Computed values

rock-salt muriate of potash, P = 8 GPa / GW (G0W0 from PBE) / calculated direct band gap 8.881 eV; vs expt.: KCl (Fm-3m) at ambient pressure: band gap 8.5 eV
trigonal ordered Ge0.75Si0.25 [P3m1], -0.75% equibiaxial strain in (0001) / r2SCAN meta-GGA / calculated direct band gap 0.592 eV
ZrSe3, sheet, -0.8% biaxial strain in its plane / optB86b-vdW / calculated direct band gap 0.448 eV
CaIrO3-type sodium magnesium trifluoride, Cmc21 symmetry before relaxation / DFT (PBEsol) / calculated direct band gap 6.709 eV